orthorhombic barium silver tin sulfide (BaAg2SnS4) [I222] / HSEsol / theoretical min. direct gap 1.857 eV
α-Si3N4, germanium on the silicon site (Ge_Si) (site 2 of 2), substituted fraction x = 1/12 / PBE+D3(BJ) / theoretical largest eigenvalue gap in the neighborhood of the Fermi level 4.297 eV / theoretical energy gap between occupied and unoccupied states 4.297 eV [expt.: undoped Si3N4 (P31c): optical gap = 5.6 eV (powder, diffuse reflectance edge)]